First-principles data

At the DFT-PBEsol level, the tetragonal GaV4Ge (110) surface in P4/mmm (8.9 Å film) shows a surface energy per unit area of 2.19 J m⁻². According to SOGGA, tetragonal PtNbSi2 in P4/nmm has an average volume per atom of 14.8 Å³ per atom. According to AM05, Tl substituting for In in Ag2InBSe4 in I-4 (1 in 4) (remark: doubtful: it includes the strain energy of another functional's geometry) has a substitution energy E_sub of 0.86 eV. According to PET-OMat-S (machine-learned potential), ZrNi5Al4 in P4/mmm has a polycrystalline shear modulus in the Voigt-Reuss-Hill approximation of 54.38 GPa, a polycrystalline Young's modulus (Hill) of 145.5 GPa, an elastic modulus C11 of 171.9 GPa, an elastic modulus C12 of 140.6 GPa, an elastic modulus C13 of 130.2 GPa and an elastic modulus C33 of 206.2 GPa. At the DFT-HSE06 level, the Se_Nb defect in ilmenite-type lithium niobate (1 in 8) shows a substitution energy E_sub of 8.93 eV. According to DFT-HSE06, cubic AlCu3Te4 in P-43m has a near-Fermi-level density of states (DOS, window half-width ≈ 0.4 eV) of 0.439 states/eV per atom. According to SOGGA, the Al_Zn defect in trigonal ZnCuY in P31m (1 in 9) has a near-Fermi-level density of states (DOS, window half-width ≈ 0.4 eV) of 0.693 states/eV per atom. At the DFT (LDA) level, a freestanding sheet of orthorhombic Mo2STe3 in Pmn21 (2 layers) shows a calculated bandgap energy of 0.61 eV. At the DFT-PBEsol level, the Cl_Se defect in monoclinic AgYSSe in P21 (1 in 8) shows a substitution energy E_sub of 0.36 eV. At the PET-OMat-S (machine-learned potential) level, the (100) surface of tetragonal gadolinium vanadate (GdVO4) in I41/amd (10.8 Å film) shows a surface energy per unit area of 0.48 J m⁻². According to DFT-HSE06, the (010) surface of SrCuBiSe3 in P21/m (4.1 Å film) has an ionization potential of 5.11 eV. According to DFT-HSE06, Ti2Ni-type RhHf2 has a ΔHf of -0.73 eV atom⁻¹. In the lab, it shows a formation enthalpy of -201 kJ/mol (give or take 0.016). At the DFT (LDA) level, a sheet of InSbS in Cm (1 layer) shows a directionally averaged hole effective mass (harmonic mean) of 0.888 m0. At the optPBE-vdW level, KNaLiLaI6 in R3 (remark: doubtful) shows a directionally averaged hole effective mass (harmonic mean) of 2.090 m0. At the DFT-r2SCAN level, the Si_O defect (site 3 of 5) in monoclinic yttrium oxide in C2/m (1 in 27) shows a substitution energy E_sub of 10.55 eV. At the r2SCAN+SOC level, the Cd_Ag defect in tetragonal AgTi3 in P4/nmm (1 in 8) (remark: doubtful: it includes the strain energy of another functional's geometry) shows a substitution energy E_sub of -0.20 eV. According to DFT-r2SCAN, the Va_Pt⁰ defect in tetragonal Pt2SSe in P-4m2 (32-atom cell) has an avg. 1NN radial relaxation around the defect (+ outward, − inward) of -0.005 Å and a largest displacement magnitude among host-lattice atoms of 0.171 Å. According to DFT-PBEsol, the tetragonal Cs2GeI4 (100) surface in I4/mmm (11.6 Å film) has an ionization potential of 4.73 eV. At the DD-PBE0 level, the I_Br defect in rhombohedral TlLi2SbBr6 in R-3 (1 in 18) shows a calculated largest Eg near the Fermi energy of 3.713 eV and a calculated energy separation between the highest filled and lowest empty states of 3.713 eV. At the r2SCAN+SOC level, the (001) surface of NbMo2 in I4/mmm (19.1 Å film) shows a surface energy per unit area of 3.95 J m⁻². At the HSE12s level, Se substituting for S (site 2 of 2) in Y6SbP2S3 in P-1 (1 in 9) shows a near-Fermi-level density of states (DOS, window half-width ≈ 0.4 eV) of 0.276 states/eV per atom. At the DFT-r2SCAN level, monoclinic NbTaScYO8 in P2 shows a directionally averaged hole effective mass (harmonic mean) of 2.045 m0 and a ΔH_mix relative to YScTa2O8 (P2) and YScNb2O8 (P2) of -0.511 meV/atom. According to DFT-r2SCAN, orthorhombic Ni3Au3Co in Imm2 has a near-Fermi-level density of states (DOS, window half-width ≈ 0.4 eV) of 0.943 states/eV per atom, a spin polarization near the Fermi level of -63.54 % and a highest spin moment of any atom of 2.009 Bohr magnetons. At the DFT-r2SCAN level, the (11-20) surface of Pt2NiCu5 in R3m (5.3 Å film) shows an average distance from each atom to its closest neighbor of 2.447 Å, a slab thickness between the outermost nuclei of 4.077 Å and a minimum atomic pair distance r_min of 2.402 Å.